Relaxed structures from a DFT study of interstitial C in PbS (Fm-3m)

They can include metastable forms and reference structures, such as a clean host or a free molecule. Learned potentials proposed many of the starting structures, and made any amorphous part.

A periodic cell (CPb64S64, charge +2), relaxed in r2SCAN+rVV10:
129
Lattice="-11.8838 0 11.8838 0 11.8838 11.8838 -11.8838 11.8838 0" pbc="T T T"
S -2.989 2.808 2.983
Pb -2.976 5.842 2.969
S -5.943 5.982 2.968
S -8.976 8.903 2.968
Pb -5.914 8.866 2.987
S -11.68 11.924 3.002
Pb -8.938 11.885 2.961
S -14.87 11.887 5.775
Pb -8.915 2.981 5.944
S -5.937 2.964 5.928
Pb -2.975 2.966 5.93
S -8.916 5.945 5.935
Pb -5.952 5.94 5.945
Pb -11.865 5.954 5.922
S -2.974 5.983 5.938
S -11.889 8.92 5.908
Pb -8.927 8.894 5.924
S -5.947 8.911 5.94
Pb -2.993 8.865 5.908
Pb -11.862 11.878 5.922
S -8.936 11.891 5.917
S -11.909 14.852 5.927
Pb -6.034 11.893 6.025
Pb -8.932 14.881 5.961
Pb -11.881 17.831 5.954
Pb -14.851 11.883 8.81
Pb -11.864 2.959 8.92
S -8.917 2.971 8.911
Pb -5.951 2.981 8.905
S -11.882 5.934 8.901
Pb -8.908 5.939 8.903
S -5.939 5.944 8.909
S -14.853 8.893 8.932
Pb -11.849 8.879 8.893
S -8.904 8.913 8.9
Pb -5.93 8.891 8.919
S -11.86 11.884 8.931
Pb -8.903 11.879 8.895
S -5.917 11.891 8.927
Pb -2.966 11.882 8.931
Pb -11.882 14.873 8.914
S -8.918 14.852 8.913
Pb -5.967 14.88 8.924
Pb -14.849 17.838 8.925
S -11.88 17.829 8.912
Pb -8.919 17.833 8.915
S -2.972 8.9 8.971
S -17.822 11.886 8.955
S -14.858 14.859 8.956
S -14.982 12.019 11.588
Pb -14.854 8.781 11.747
Pb -11.753 11.883 11.746
S -3.006 11.92 11.672
Pb -11.848 5.924 11.842
S -11.831 8.862 11.828
Pb -8.899 8.878 11.842
Pb -17.794 11.903 11.832
Pb -14.877 14.831 11.833
Pb -14.842 20.765 11.844
S -11.85 20.765 11.848
S -11.885 2.944 11.879
Pb -8.925 2.96 11.858
S -8.904 5.934 11.879
S -14.852 5.966 11.859
Pb -5.929 5.952 11.857
S -17.777 8.908 11.874
S -5.912 8.918 11.882
S -20.854 11.886 11.867
S -8.935 11.884 11.858
Pb -5.928 11.877 11.854
S -11.876 14.811 11.871
S -5.932 14.849 11.903
S -17.825 14.86 11.878
Pb -8.922 14.874 11.875
Pb -11.882 17.82 11.877
S -8.915 17.829 11.876
Pb -5.96 17.831 11.873
S -14.855 17.89 11.867
Pb -14.123 11.148 14.115
Pb -8.912 5.934 14.844
S -11.864 5.968 14.848
Pb -11.753 8.78 14.849
S -8.938 8.897 14.848
Pb -8.818 11.885 14.844
Pb -23.747 14.841 14.845
Pb -5.939 14.849 14.849
Pb -8.933 17.841 14.843
Pb -17.814 20.772 14.844
Pb -11.85 20.764 14.837
Pb -14.849 23.752 14.836
S -5.787 11.886 14.861
S -20.827 14.841 14.859
Pb -11.842 14.834 14.87
Pb -17.922 14.942 14.86
S -8.961 14.862 14.852
S -17.803 17.841 14.856
Pb -14.863 17.852 14.855
S -11.871 17.892 14.852
S -14.897 20.588 14.891
S -14.992 8.616 14.987
S -17.195 12.037 15.006
S -11.597 12.024 14.98
S -15.02 14.222 15.012
C -15.471 12.493 15.464
S -15.013 12.037 17.188
S -11.88 8.909 17.772
Pb -11.841 11.904 17.791
S -8.962 11.888 17.82
Pb -5.94 11.882 17.813
S -17.848 14.875 17.842
S -11.886 14.863 17.82
S -20.801 17.831 17.817
Pb -17.851 17.84 17.844
S -14.862 17.842 17.798
Pb -20.805 20.794 17.838
S -17.821 20.817 17.814
Pb -14.853 20.772 17.806
Pb -14.869 14.943 17.914
Pb -11.881 8.911 20.786
Pb -8.924 11.878 20.802
S -14.864 14.836 20.82
S -17.821 17.83 20.794
Pb -14.851 17.815 20.788
S -20.798 20.795 20.795
Pb -17.844 20.792 20.797
S -11.87 11.887 20.851
Pb -14.852 14.839 23.739
Pb -23.733 23.752 23.727
Pb -20.791 20.795 23.761

A periodic cell (CPb64S64, charge +2), relaxed in r2SCAN+rVV10:
129
Lattice="-11.8838 0 11.8838 0 11.8838 11.8838 -11.8838 11.8838 0" pbc="T T T"
Pb -11.882 11.885 0.013
Pb -0.325 2.987 2.949
Pb -8.899 11.564 2.945
S -3.079 2.972 2.964
S -5.932 5.96 2.968
S -8.917 8.812 2.969
S -11.905 11.853 2.972
S -5.97 2.971 5.933
S -8.914 5.906 5.928
Pb -5.934 5.945 5.945
S -2.97 5.936 5.929
S -11.885 8.897 5.936
S -5.946 8.913 5.932
Pb -2.968 8.91 5.945
Pb -17.83 11.88 5.949
S -14.866 11.88 5.941
Pb -11.884 11.887 5.934
Pb -5.96 11.887 5.934
Pb -11.873 17.794 5.926
Pb -14.853 8.915 5.95
Pb -8.916 8.893 5.983
S -8.921 11.855 5.96
Pb -14.867 14.85 5.974
S -11.908 14.841 5.959
Pb -8.896 14.873 6.263
S -8.92 2.976 8.933
Pb -5.93 2.974 8.894
S -11.883 5.932 8.903
S -5.942 5.95 8.905
Pb -14.854 5.955 8.904
Pb -8.912 5.961 8.894
Pb -2.963 5.956 8.9
Pb -17.818 8.92 8.911
S -14.861 8.915 8.91
Pb -11.9 8.914 8.905
S -8.917 8.912 8.909
Pb -5.93 8.921 8.904
S -2.974 8.915 8.907
Pb -0.011 8.909 8.905
Pb -8.923 11.84 8.923
S -17.838 11.89 8.912
Pb -14.861 11.873 8.909
S -11.893 11.878 8.916
S -5.952 11.896 8.915
Pb -2.976 11.874 8.909
Pb -11.925 14.848 8.919
S -14.865 14.857 8.91
S -11.879 17.818 8.904
S -8.916 14.854 9.017
Pb -8.839 3.036 11.796
S -17.802 14.866 11.849
S -11.833 2.976 11.949
S -14.862 5.944 11.88
Pb -17.82 5.961 11.87
Pb -11.89 5.95 11.869
S -8.913 5.979 11.856
Pb -5.915 5.968 11.853
S -17.834 8.917 11.884
Pb -14.859 8.919 11.871
S -11.886 8.912 11.885
Pb -8.917 8.935 11.854
S -5.945 8.922 11.88
Pb -2.968 8.919 11.866
Pb -17.828 11.893 11.877
S -14.862 11.89 11.888
Pb -11.902 11.876 11.879
S -8.922 11.899 11.917
Pb -5.939 11.879 11.873
S -2.98 11.895 11.885
Pb -8.936 14.841 11.938
Pb -14.844 14.858 11.863
S -11.888 14.851 11.904
S -5.946 14.861 11.877
S -14.855 17.832 11.876
Pb -11.892 17.825 11.871
S -8.917 17.843 11.865
S -11.882 20.794 11.881
S -20.8 11.949 11.96
C -20.282 15.38 14.329
S -11.824 5.867 14.838
Pb -8.842 6.019 14.783
S -8.91 8.89 14.844
Pb -17.741 14.922 14.777
Pb -14.841 17.844 14.848
S -11.878 17.79 14.85
S -17.805 17.867 14.847
Pb -14.873 5.978 14.851
Pb -17.791 8.887 14.854
S -14.861 8.911 14.851
Pb -11.903 8.903 14.851
Pb -5.918 8.937 14.853
S -11.918 11.848 14.859
Pb -14.87 11.868 14.853
Pb -8.931 11.862 14.867
S -5.975 11.902 14.855
S -17.903 11.953 14.851
Pb -11.904 14.838 14.86
S -8.957 14.818 14.892
Pb -6.002 14.841 14.869
S -14.884 14.858 14.85
Pb -8.927 17.767 14.862
S -14.858 20.795 14.851
Pb -11.931 20.777 14.851
Pb -14.874 23.727 14.857
S -21.195 14.451 15.253
S -11.881 8.898 17.817
S -14.865 11.884 17.82
Pb -11.901 11.859 17.837
S -11.913 14.839 17.847
Pb -8.926 14.838 17.842
S -17.899 14.861 17.762
Pb -14.867 14.852 17.838
S -20.786 17.752 17.759
Pb -17.816 17.836 17.825
S -14.851 17.818 17.817
Pb -11.897 17.824 17.833
Pb -20.799 20.789 17.839
S -17.833 20.799 17.821
S -8.925 11.848 17.859
S -11.888 11.883 20.8
Pb -17.79 14.857 20.815
S -14.865 14.857 20.796
Pb -11.902 14.851 20.804
S -17.831 17.829 20.796
Pb -20.8 17.859 20.811
S -20.801 20.795 20.796
Pb -20.803 23.754 20.806
Pb -14.881 14.857 23.725
Pb -20.803 20.77 23.728

A periodic cell (CPb64S64, charge -1, atomic moments summing to 0.6 μB), relaxed in r2SCAN+rVV10 with forces of up to 0.15 eV/Å left:
129
Lattice="-11.8838 0 11.8838 0 11.8838 11.8838 -11.8838 11.8838 0" pbc="T T T"
Pb -11.888 11.89 0.02
S -6.002 5.867 2.938
S -2.987 2.823 2.964
Pb -2.982 5.736 2.957
S -9.054 8.916 2.966
Pb -6.186 8.921 2.964
S -11.875 11.928 2.993
Pb -11.887 14.849 2.971
Pb -8.9 2.99 5.939
S -5.941 2.969 5.927
Pb -11.892 5.971 5.942
S -8.91 5.954 5.93
Pb -5.92 5.97 5.897
S -2.957 5.959 5.878
Pb -8.922 8.921 5.948
S -5.949 8.916 5.854
Pb -17.806 11.882 5.935
Pb -11.885 11.89 5.947
S -8.891 11.893 5.945
Pb -14.853 14.847 5.938
S -11.883 14.879 5.948
S -11.895 8.936 5.972
S -14.836 11.9 5.962
S -14.876 8.912 8.794
Pb -11.886 2.989 8.923
S -8.911 2.977 8.912
Pb -5.934 2.97 8.904
S -5.946 5.938 8.879
S -11.89 5.961 8.914
Pb -8.914 5.951 8.907
Pb -2.974 5.965 8.887
Pb -11.887 8.921 8.908
S -8.914 8.918 8.919
Pb -5.916 8.909 8.88
Pb -20.783 11.891 8.923
S -17.819 11.878 8.907
Pb -14.853 11.89 8.903
S -11.876 11.896 8.936
Pb -8.905 11.882 8.912
S -5.938 11.869 8.905
Pb -2.963 11.862 8.919
S -14.854 14.86 8.913
Pb -11.891 14.865 8.917
S -8.913 14.86 8.911
S -11.892 17.839 8.913
Pb -8.919 17.826 8.904
Pb -11.896 20.806 8.94
S -2.953 8.921 9.012
Pb -14.866 8.91 11.686
S -14.884 5.89 11.817
S -17.879 8.886 11.8
S -5.972 8.891 11.824
S -14.876 17.788 11.826
S -11.884 2.977 11.895
Pb -8.914 2.974 11.885
S -8.938 5.944 11.875
Pb -5.949 5.929 11.862
Pb -11.915 5.972 11.904
S -11.936 8.922 11.933
Pb -8.94 8.911 11.898
Pb -2.992 8.897 11.871
Pb -17.802 11.848 11.904
S -14.848 11.826 11.889
S -20.796 11.884 11.887
Pb -11.885 11.878 11.898
S -8.912 11.879 11.885
Pb -5.936 11.861 11.876
S -2.974 11.857 11.899
S -17.823 14.831 11.87
Pb -14.857 14.835 11.907
Pb -8.918 14.85 11.88
S -5.948 14.831 11.861
Pb -2.979 14.825 11.862
S -11.886 14.861 11.888
Pb -11.903 17.831 11.886
S -8.938 17.82 11.866
Pb -5.946 17.82 11.874
S -11.907 20.801 11.922
Pb -8.942 20.795 11.856
S -15.309 8.475 14.441
Pb -8.935 5.961 14.849
Pb -5.951 8.895 14.837
S -5.937 11.837 14.846
Pb -17.796 14.835 14.845
Pb -5.96 14.828 14.844
S -17.875 17.772 14.825
Pb -14.878 17.828 14.836
Pb -8.942 17.809 14.844
Pb -11.955 20.803 14.85
S -11.944 6.006 14.862
S -8.842 8.924 14.871
S -17.825 11.802 14.855
Pb -14.724 11.782 14.918
Pb -20.803 11.903 14.854
Pb -8.886 11.874 14.859
S -11.807 11.983 14.893
S -20.798 14.863 14.853
Pb -11.902 14.885 14.859
S -8.916 14.862 14.853
S -14.841 14.978 14.859
S -11.908 17.873 14.855
S -14.874 20.794 14.86
Pb -14.854 23.717 14.851
Pb -11.968 8.996 14.963
C -14.272 9.472 15.388
Pb -14.708 8.979 17.696
Pb -11.889 5.955 17.817
Pb -17.799 11.865 17.806
S -8.883 11.899 17.836
Pb -20.791 14.859 17.818
S -17.827 14.85 17.804
Pb -14.848 14.868 17.795
S -11.877 14.888 17.841
S -20.795 17.834 17.813
Pb -17.825 17.82 17.802
S -14.855 17.849 17.796
Pb -20.767 20.805 17.815
S -17.819 20.792 17.773
Pb -14.863 20.795 17.778
S -11.812 8.954 17.92
Pb -11.848 11.933 17.863
S -14.812 11.951 17.899
S -11.869 11.905 20.826
Pb -17.823 14.847 20.784
S -14.855 14.857 20.793
S -17.84 17.811 20.767
Pb -14.865 17.808 20.769
S -20.802 20.802 20.801
Pb -17.851 20.792 20.771

A periodic cell (CPb64S64, charge -1, atomic moments summing to 0.6 μB), relaxed in r2SCAN+rVV10 with forces of up to 0.19 eV/Å left:
129
Lattice="-11.8838 0 11.8838 0 11.8838 11.8838 -11.8838 11.8838 0" pbc="T T T"
Pb -8.898 8.9 0.017
Pb -11.868 11.868 0.011
S -2.981 2.992 2.938
S -11.895 11.891 2.89
Pb -0.007 2.949 2.956
Pb -8.915 5.94 2.975
S -5.939 5.947 2.974
Pb -11.873 8.927 2.997
S -8.902 8.907 3.001
Pb -8.931 11.878 2.997
S -5.971 2.994 5.931
Pb -3.008 3.017 5.902
Pb -5.95 5.959 5.949
S -2.984 5.984 5.928
S -14.943 11.93 5.852
S -11.923 14.951 5.876
Pb -11.88 5.931 5.952
S -8.919 5.944 5.955
Pb -14.844 8.915 5.95
Pb -8.928 8.941 5.982
S -5.94 8.934 5.952
S -11.89 8.969 5.999
Pb -12.02 11.936 6.041
S -8.944 11.888 6.024
Pb -8.936 14.837 5.952
Pb -11.888 17.84 5.969
C -12.457 12.415 8.34
Pb -14.756 11.938 8.776
Pb -11.996 14.729 8.803
S -8.914 2.929 8.917
Pb -5.959 2.951 8.905
S -11.867 5.809 8.93
Pb -14.844 5.933 8.914
Pb -8.89 5.919 8.923
S -5.937 5.952 8.917
Pb -11.864 8.734 8.933
S -8.853 8.84 8.943
Pb -17.8 8.929 8.922
Pb -5.909 8.896 8.927
S -14.797 8.971 8.905
S -2.948 8.963 8.913
Pb -20.786 11.87 8.931
S -17.906 11.896 8.901
Pb -8.684 11.89 8.915
S -5.805 11.895 8.928
S -8.905 14.78 8.903
S -14.922 14.954 8.872
Pb -14.827 17.843 8.907
Pb -8.941 17.807 8.918
S -11.894 17.943 8.904
Pb -11.861 20.799 8.937
S -11.436 11.476 9.364
S -14.775 11.888 11.85
S -11.88 2.927 11.883
Pb -17.823 5.943 11.88
S -14.841 5.944 11.876
Pb -11.874 5.918 11.907
S -8.89 5.91 11.905
S -11.854 8.839 11.944
S -17.798 8.908 11.895
Pb -14.816 8.942 11.866
Pb -8.902 8.905 11.894
S -5.912 8.896 11.9
S -20.743 11.858 11.942
Pb -17.8 11.88 11.864
Pb -5.918 11.882 11.911
S -2.926 11.882 11.857
Pb -20.797 14.833 11.884
S -17.825 14.84 11.882
Pb -14.845 14.837 11.86
S -11.894 14.778 11.892
Pb -8.941 14.818 11.856
S -5.943 14.849 11.878
Pb -17.818 17.818 11.884
S -14.835 17.825 11.883
Pb -11.88 17.805 11.856
S -8.9 17.798 11.896
S -11.859 20.744 11.934
Pb -14.831 20.791 11.884
S -8.839 11.851 11.961
Pb -11.88 11.888 12.112
Pb -14.845 5.957 14.844
Pb -2.96 11.886 14.822
S -14.857 14.865 14.833
Pb -5.956 14.858 14.839
Pb -14.841 17.822 14.85
S -11.88 5.947 14.859
Pb -17.819 8.918 14.862
S -14.844 8.933 14.855
Pb -11.869 8.893 14.887
S -8.895 8.895 14.885
S -17.824 11.887 14.855
Pb -14.855 11.89 14.858
Pb -8.885 11.879 14.878
S -5.937 11.887 14.858
S -20.796 14.838 14.856
Pb -17.826 14.848 14.852
S -8.918 14.849 14.855
Pb -11.886 14.866 14.857
Pb -20.795 17.814 14.864
S -17.82 17.828 14.86
S -11.879 17.832 14.856
Pb -17.813 20.791 14.866
S -14.839 20.804 14.853
S -11.87 11.892 14.991
Pb -14.845 8.939 17.834
Pb -17.82 11.891 17.826
S -14.87 11.912 17.806
Pb -5.974 11.887 17.836
S -17.847 14.868 17.821
Pb -14.855 14.856 17.824
S -11.903 14.901 17.817
Pb -8.931 14.858 17.831
S -20.795 17.824 17.845
Pb -17.828 17.824 17.838
S -14.855 17.852 17.823
S -17.825 20.807 17.839
S -11.882 8.962 17.85
Pb -11.877 11.886 17.89
S -8.938 11.882 17.877
Pb -20.794 20.79 17.851
Pb -14.791 11.888 20.802
S -11.875 11.89 20.806
Pb -11.884 14.808 20.796
Pb -17.823 14.869 20.793
S -14.862 14.902 20.776
S -17.825 17.838 20.801
S -20.749 20.746 20.824
Pb -14.852 14.86 23.747

A periodic cell (CPb64S64, charge -1, atomic moments summing to 0.6 μB), relaxed in r2SCAN+rVV10:
129
Lattice="-11.8838 0 11.8838 0 11.8838 11.8838 -11.8838 11.8838 0" pbc="T T T"
S -5.975 5.925 2.938
Pb -2.991 5.915 2.945
Pb -5.982 8.902 2.938
S -2.986 2.969 2.972
Pb -0.016 2.983 2.987
Pb -11.904 8.915 3.001
S -8.921 8.906 2.965
Pb -14.86 11.872 2.999
S -11.88 11.891 3.014
Pb -8.911 11.881 2.985
S -5.968 2.939 5.933
Pb -2.987 2.939 5.923
S -8.952 5.917 5.92
Pb -5.959 5.93 5.935
S -3.012 5.867 5.877
Pb -8.941 8.902 5.915
S -6.02 8.88 5.877
S -11.9 14.846 5.946
Pb -0.049 5.964 5.966
S -11.932 8.901 5.953
S -14.863 11.836 5.961
Pb -5.926 11.848 5.968
Pb -11.891 11.876 5.964
S -8.917 11.87 5.955
Pb -8.924 14.849 5.951
S -3.389 8.462 8.473
S -8.919 2.963 8.914
S -11.922 5.949 8.915
Pb -8.944 5.917 8.9
S -6.019 5.884 8.878
S -14.853 8.907 8.893
Pb -11.937 8.907 8.909
S -9.041 8.901 8.892
Pb -6.141 8.907 8.903
Pb -14.863 11.822 8.918
S -5.922 11.82 8.922
S -17.805 11.851 8.912
S -11.854 11.892 8.946
Pb -8.925 11.882 8.917
S -14.859 14.695 8.902
Pb -17.854 14.812 8.903
Pb -11.895 14.844 8.919
Pb -5.926 14.831 8.907
S -8.914 14.851 8.915
Pb -14.871 17.605 8.904
S -11.963 17.832 8.929
Pb -8.945 17.841 8.908
Pb -2.915 11.791 9.041
Pb -0.136 8.982 9.054
C -2.442 9.485 9.479
Pb -5.933 5.962 11.85
S -17.796 8.904 11.839
Pb -14.87 8.911 11.816
S -5.903 8.912 11.819
Pb -2.875 9.003 11.79
S -14.859 17.878 11.816
Pb -14.864 3.002 11.868
S -11.882 2.996 11.894
Pb -8.915 2.975 11.883
S -8.925 5.949 11.87
S -14.87 5.981 11.852
Pb -11.899 5.96 11.878
Pb -20.777 8.91 11.867
S -11.862 8.922 11.881
Pb -8.928 8.909 11.879
Pb -23.737 11.928 11.926
S -20.772 11.894 11.906
Pb -17.818 11.877 11.881
S -14.84 11.917 11.912
Pb -11.893 11.878 11.893
S -8.898 11.883 11.898
Pb -5.94 11.872 11.882
S -17.829 14.849 11.881
Pb -14.867 14.837 11.882
S -5.952 14.848 11.879
S -11.892 14.864 11.888
Pb -8.923 14.851 11.877
Pb -11.905 17.826 11.877
S -8.927 17.824 11.868
S -2.938 11.974 11.968
S -11.797 20.825 11.954
S -14.863 8.911 14.724
Pb -5.936 8.902 14.822
Pb -5.957 14.843 14.848
S -17.851 17.82 14.822
Pb -14.871 17.841 14.83
Pb -8.932 17.817 14.847
S -11.907 5.946 14.861
Pb -8.928 5.941 14.851
Pb -11.887 8.914 14.856
S -8.915 8.905 14.855
S -17.828 11.879 14.858
Pb -14.865 11.894 14.856
S -11.891 11.88 14.891
Pb -8.928 11.871 14.866
S -5.953 11.867 14.858
Pb -17.836 14.849 14.852
Pb -11.904 14.847 14.864
S -8.929 14.846 14.855
S -20.811 14.85 14.858
S -14.87 14.855 14.859
S -11.914 17.817 14.859
S -14.851 20.801 14.912
Pb -14.87 8.915 17.594
S -11.965 8.908 17.823
S -14.858 11.801 17.845
S -8.922 11.862 17.835
S -17.843 14.827 17.825
S -11.907 14.843 17.828
Pb -8.927 14.841 17.829
S -20.833 17.814 17.812
Pb -17.846 17.812 17.811
S -14.89 17.77 17.767
Pb -11.909 17.819 17.826
S -17.879 20.772 17.777
Pb -14.87 20.777 17.812
Pb -17.836 23.741 17.832
Pb -8.948 8.904 17.851
Pb -11.908 11.859 17.856
Pb -14.87 14.835 17.86
Pb -11.922 14.868 20.809
S -14.854 14.977 20.812
S -17.893 17.782 20.766
Pb -14.877 17.824 20.774
S -20.703 20.798 20.811
Pb -17.845 20.774 20.767
Pb -20.793 23.737 20.808
S -11.802 11.941 20.85
Pb -17.839 17.822 23.746

A periodic cell (CPb64S64, charge +1, atomic moments summing to 0.5 μB), relaxed in r2SCAN+rVV10:
129
Lattice="-11.8838 0 11.8838 0 11.8838 11.8838 -11.8838 11.8838 0" pbc="T T T"
S -11.452 11.883 2.652
Pb -5.932 2.986 2.991
S -2.961 2.975 2.965
S -5.915 5.945 2.989
Pb -2.956 5.934 2.98
Pb -8.89 5.952 2.993
S -8.885 8.909 3
Pb -5.901 8.882 2.985
Pb -8.606 11.882 3.277
Pb -11.867 5.948 5.922
Pb -14.822 8.921 5.948
S -11.854 8.91 5.923
Pb -2.95 8.888 5.942
Pb -14.822 14.847 5.947
S -11.854 14.858 5.922
Pb -8.889 2.984 5.95
S -5.919 2.977 5.961
S -8.887 5.945 5.968
Pb -5.918 5.94 5.96
S -2.946 5.939 5.955
Pb -8.894 8.88 5.981
S -5.921 8.921 5.963
Pb -17.775 11.884 5.984
S -14.811 11.884 6.042
Pb -11.815 11.884 5.999
S -8.873 11.883 6.114
S -11.795 11.884 8.745
S -8.913 2.976 8.922
S -11.861 5.932 8.886
Pb -8.9 5.933 8.926
S -5.92 5.943 8.928
Pb -2.971 5.946 8.908
Pb -17.813 8.915 8.939
S -14.85 8.898 8.912
Pb -11.879 8.886 8.898
S -8.914 8.913 8.934
Pb -5.937 8.888 8.93
S -2.976 8.927 8.902
S -17.71 11.884 8.943
Pb -14.85 11.884 8.919
S -5.855 11.884 8.936
Pb -3.023 11.883 8.863
Pb -17.813 14.853 8.939
S -14.85 14.867 8.912
Pb -11.879 14.882 8.898
S -8.914 14.851 8.934
S -11.861 17.836 8.886
Pb -8.901 11.884 8.974
Pb -0.593 11.876 11.296
S -11.933 2.964 11.834
S -11.932 20.807 11.834
Pb -8.967 2.988 11.924
S -14.882 5.935 11.897
Pb -11.916 5.903 11.85
S -8.933 5.915 11.911
Pb -5.962 5.936 11.895
S -17.845 8.911 11.907
Pb -14.872 8.89 11.889
S -11.907 8.911 11.86
Pb -8.952 8.886 11.902
S -5.986 8.91 11.9
Pb -3.04 8.894 11.897
Pb -17.774 11.884 11.949
Pb -11.914 11.885 11.855
Pb -6.067 11.884 11.903
S -17.846 14.857 11.907
Pb -14.872 14.878 11.889
S -11.907 14.86 11.859
Pb -8.951 14.882 11.901
S -5.986 14.858 11.9
Pb -3.039 14.873 11.897
S -14.882 17.834 11.897
Pb -5.962 17.832 11.895
Pb -11.916 17.863 11.851
S -8.933 17.851 11.911
Pb -8.966 20.779 11.925
S -15.024 11.883 11.967
S -9.09 11.883 11.966
S -3.339 11.886 12.098
S -21.114 11.883 12.318
C -22.764 11.889 12.886
S -11.806 11.883 14.688
Pb -11.846 2.989 14.801
S -11.854 5.915 14.836
S -14.833 8.913 14.848
Pb -11.87 8.886 14.819
S -14.833 14.851 14.848
Pb -11.87 14.882 14.819
S -11.853 17.851 14.836
S -14.845 20.789 14.848
Pb -11.845 20.778 14.802
S -8.905 8.915 14.864
S -17.664 11.883 14.879
Pb -14.798 11.884 14.868
Pb -8.92 11.883 14.854
S -5.866 11.884 14.9
Pb -3.04 11.884 14.881
S -8.904 14.848 14.865
S -20.769 14.854 14.883
Pb -17.785 14.886 14.869
Pb -20.774 17.813 14.877
S -17.799 17.822 14.873
Pb -14.84 17.832 14.864
Pb -17.815 20.782 14.875
Pb -11.859 11.884 17.709
S -11.864 8.908 17.784
S -17.805 14.845 17.846
Pb -14.834 14.88 17.825
S -11.864 14.859 17.783
Pb -23.751 17.819 17.806
Pb -17.802 17.827 17.843
S -14.83 17.828 17.839
Pb -20.772 20.784 17.834
S -17.803 20.79 17.845
Pb -17.744 11.883 17.901
S -14.82 11.884 17.905
S -8.853 11.884 17.911
Pb -20.778 14.888 17.864
S -20.771 17.821 17.852
S -11.65 11.886 20.445
Pb -11.866 8.894 20.73
Pb -8.873 11.884 20.731
Pb -11.866 14.873 20.732
S -14.86 14.838 20.786
Pb -17.821 14.88 20.814
Pb -20.783 17.833 20.809
S -17.804 17.824 20.812
Pb -14.854 17.821 20.791
S -20.797 20.788 20.805
